Calculated properties

When unstrained TiO2 (rutile, P42/mnm) is measured, the smallest direct gap is 3.2 eV. Calculations on rutile TiO2 (under biaxial strain of -1.5% in the (001) plane) with B3LYP yield a calculated direct gap Eg,dir of 3.661 eV.
Calculations on tetragonal ordered ZnS0.5Se0.5 (P-4m2) with DFT-HSE06 yield a calculated direct gap Eg,dir of 2.627 eV.
Calculations on monoclinic ordered AlP0.875As0.125 (Cm) (under biaxial strain of +2% in the (010) plane) with DFT-PBE yield a calculated direct gap Eg,dir of 0.428 eV.
As measured, Ga1.5Al0.5O3 (alloy, monoclinic beta, C2/m) has a band gap of 5.15 eV (film, XPS energy loss onset). Calculations on monoclinic ordered Ga1.5Al0.5O3 (Cm) (under biaxial strain of +1% in the (100) plane) with PBE0@PBE yield a calculated direct gap Eg,dir of 4.866 eV.